DFT results

- monoclinic Ca2 O6 Pt1 Sc1 (P21/c, No. 14): DFT-r2SCAN mean Ca Bader volume 11.5 Å3, mean Pt Bader volume 11.5 Å3, mean Sc Bader volume 8.1 Å3, mean O Bader volume 12.8 Å3
- orthorhombic Al2 Hf3 In1 Ni1 Rh2 (Amm2, No. 38): DFT-r2SCAN electric field gradient (EFG) V_zz at indium nuclei 9.27 ×10²¹ V/m², In-site field-gradient asymmetry parameter 0.55, magnitude of the In quadrupole coupling constant 173 MHz, In NQR frequency ν_NQR (highest line) 28.1 MHz, electric field gradient (EFG) V_zz at aluminum nuclei 0.96 ×10²¹ V/m², Al-site field-gradient asymmetry parameter 0.71
- tetragonal Al2 Rh2 Y1 (P4/nmm, No. 129): DFT-r2SCAN partial DOS of Y 4d states at E_F per eV and Y atom 0.67, partial DOS of Rh 4d states at E_F per eV and Rh atom 0.32, partial DOS of Al 3p states at E_F per eV and Al atom 0.43
- orthorhombic F11 Sr1 Te2 (Ibam, No. 72): DFT-r2SCAN net magnetization 0.00 Bohr magnetons per atom
- tetragonal Au2 Pt1 Zn1 (P4/mmm, No. 123): DFT-r2SCAN unscreened Drude plasma energy 5.00 eV, unscreened plasma energy (minimum over polarisation directions) 3.73 eV, −ε_1/ε_2 at 633 nm 0.09, total solar absorptance of an opaque surface 37 %, fraction of daylight transmitted by a 10-nm-thick film 18 %, width of the energy range where the principal components of Re ε differ in sign 0.17 eV
- monoclinic Cu1 F11 Pd1 Zr2 (C2/m, No. 12): DFT-r2SCAN mean Cu Bader volume 12.7 Å3, mean Pd Bader volume 16.1 Å3, mean Zr Bader volume 9.6 Å3, mean F Bader volume 15.1 Å3
- tetragonal Ba1 Mn2 Sn2 (I4/mmm, No. 139): DFT-r2SCAN density of states at the Fermi level 0.14 per eV per atom
- rhombohedral Ac3 Np1 Rb3 Se8 (R-3m, No. 166): DFT-HSE06 calculated electronic band gap 2.53 eV
- tetragonal Ag4 Ba5 Mg4 (I4/m, No. 87): DFT-r2SCAN (remark: metallic, and in good metals electrons carry most of the heat) Pugh's ductility index (B/G) 2.64, longitudinal wave speed c_L 2.83 km/s, shear-wave speed c_s 1.42 km/s, mean sound velocity v_m 1.59 km/s, Debye characteristic temperature 148 K, theoretical minimum κ_L 0.31 W/m-K
- cubic Ca6 F1 N1 Sn2 (Fm-3m, No. 225): DFT-r2SCAN electron density-of-states effective mass 0.32 m_e, N_c at 300 K 4.5e+18 cm^-3, energy separation to the next conduction band 0.00 eV, hole effective mass m_h* 0.13 m_e, hole DOS mass m_dh 0.49 m_e, VB effective density of states at 300 K 8.7e+18 cm^-3
- monoclinic Fr5 Pa1 Se5 (C2/m, No. 12): r²SCAN+rVV10 NN Pa–Se separation 2.75 Å, NN Fr–Se separation 3.39 Å
- monoclinic Pd1 Rh1 Te4 (P2/m, No. 10): r²SCAN+rVV10 width of the energy range where the principal components of Re ε differ in sign 0.00 eV, mean imaginary part of the interband dielectric function from 800 to 2500 nm 38
- rhombohedral Cs3 Np1 S8 Tb3 (R-3m, No. 166): r²SCAN+rVV10 hole effective mass m_h* in the (001) plane 13 m_e, c-axis hole mass m_h,c 12 m_e
- monoclinic Au6 Sn1 Zn1 (C2/m, No. 12): DFT-r2SCAN ε_2^inter(0.5 eV) 87, ε_2^inter(0.75 eV) 65, ε_2^inter(1 eV) 38, ε_2^inter(1.25 eV) 26, ε_2^inter(1.5 eV) 18, ε_2^inter(2 eV) 12
- Rb2VF6 (Immm): r²SCAN+U vanadium site moment 0.78 μB
- Zr2V3Si (P63/mmc): DFT-r2SCAN product of resistivity and electron mean free path along the least favourable axis 27.7 ×10⁻¹⁶ Ω m², degree of spin polarization of the current 14 %
- GeS (I4/m): r²SCAN+rVV10 calculated direct gap E_g^dir 1.76 eV [experimental value: GeS (Pnma): smallest direct gap 1.7 eV (single crystal, 20 K, photoreflectance)]
- orthorhombic Ni1 Sn3 Sr1 (Cmmm, No. 65): DFT-r2SCAN magnitude of the Ni quadrupole coupling constant 14.7 MHz, Ni NQR frequency ν_NQR (highest line) 7.44 MHz
- tetragonal Fe3 In1 Rh4 (P4/mmm, No. 123): DFT-r2SCAN density of states at the Fermi level 0.63 per eV per atom
- Zr2RhZn (Amm2): DFT-r2SCAN product of resistivity and electron mean free path along the least favourable axis 48.2 ×10⁻¹⁶ Ω m²
- NaCl-type YbP: DFT-r2SCAN spectral reflectance R(λ) at 450 nm 27 %, spectral reflectance R(λ) at 550 nm 27 %, spectral reflectance R(λ) at 633 nm 32 %, spectral reflectance R(λ) at 650 nm 32 %
- Li5Fe5Ti2O12 (C2): r²SCAN+U number of electrons in occupied 3d states per Fe atom 6.1, DOS-weighted average of E − E_VBM over occupied Fe 3d states -4.15 eV, number of electrons in occupied 3d states per Ti atom 1.9, DOS-weighted average of E − E_VBM over occupied Ti 3d states -4.99 eV, number of electrons in occupied 2p states per O atom 5.2, DOS-weighted average of E − E_VBM over occupied O 2p states -4.18 eV
- triclinic C36H30As2N2O4Pd (P-1, No. 2): r²SCAN+rVV10 mean N Bader volume 7.2 Å3, mean H Bader volume 6.5 Å3, mean Pd Bader volume 23.0 Å3, mean C Bader volume 11.6 Å3, mean As Bader volume 15.7 Å3, mean O Bader volume 17.6 Å3
- Sc8Se3S4 (C2/m): DFT-r2SCAN lightness (L*) 79, a* coordinate in CIELAB color space -2, CIE 1976 b* coordinate 24, chroma in the CIE L*a*b* colour space 24